Computed values

VTi₂Si₃C₆ in P3m1, no. 156, uniaxial strain ε = +2% along [112̄0]
functional: r²SCAN+rVV10
density of states within about 0.4 eV of the Fermi level: 0.283 states/eV per atom
energy relative to the unstrained cell: 4.276 meV/atom
uniaxial stress, positive in tension: 5.933 GPa

Cd₅BeS₃Te₃ in Cm, no. 8, -3.6% (001) biaxial strain, out-of-plane dimension fixed
functional: HSE06
theoretical smallest direct gap: 1.773 eV

Hf₄S₅Te₃ in P3m1, no. 156
functional: rev-vdW-DF2
volume: 25.1 Å³/atom

Mg₇Se₆Te in R3m, no. 160
functional: r2SCAN
volume: 27.2 Å³/atom

VTiNbS₆ in Cm, no. 8, uniaxial strain ε = -2.25% along [010]
functional: rev-vdW-DF2
net moment: 0.18 μB/atom

Ti₂NbCu₆Al₃ in P4/mmm, no. 123, biaxial ε_∥ = -1%, (001) plane
functional: HSE06
density of states within about 0.4 eV of the Fermi level: 0.383 states/eV per atom
spin polarisation near the Fermi level: 1.82 %
largest spin moment on one atom: 0.854 μB
energy relative to the unstrained cell: 0.857 meV/atom
mean in-plane stress, positive in tension: -1.188 GPa

ScAg₂GaS₄ in C2, no. 5, C2 ordering
functional: PET-MAD-S 1.6 (machine-learned potential)
bulk modulus: 58 GPa

TiCu₃Al in Cmcm, no. 63
functional: r2SCAN
energy of formation: -0.26 eV/atom

SrLaFeSnO₆ in Pc, no. 7
functional: r2SCAN
remark: not the ground state
elastic Debye temperature: 497.4 K

Nb₂Ni₅Al in Pmmm, no. 47
functional: PET-OMat-S (machine-learned potential)
remark: doubtful: it relaxed to a cell whose proportions differ from the given one's by over 8%
lowest optical phonon at the zone centre (negative if imaginary): 34.68 cm⁻¹

C₅FeO₅ in C2/c, no. 15, P = 1 GPa
functional: r²SCAN+D3(BJ)
volume: 13.9 Å³/atom
measured: C5FeO5 (C2/c) at ambient pressure: volume 16.01 Å³/atom (diffraction)

CsMnCoCl6 in P312
functional: HSE06
energy of formation: -1.40 eV/atom

CdSnBr₆ in P3̄, no. 147
functional: PBEsol
hole mass (harmonic mean over directions): 1.576 m_e
energy relative to the R-3 order: -4.367 meV/atom

bromoform (CHBr₃) in P6₃, no. 173, P = 4.5 GPa
functional: rVV10
remark: without LO-TO splitting
top optical phonon: 3094 cm-1

Na3LaCl6 in R3
functional: PET-OMat-S (machine-learned potential)
bulk modulus: 19 GPa

PdNiIn₂ in P3m1, no. 156
functional: PET-OMat-S (machine-learned potential)
volume: 19.3 Å³/atom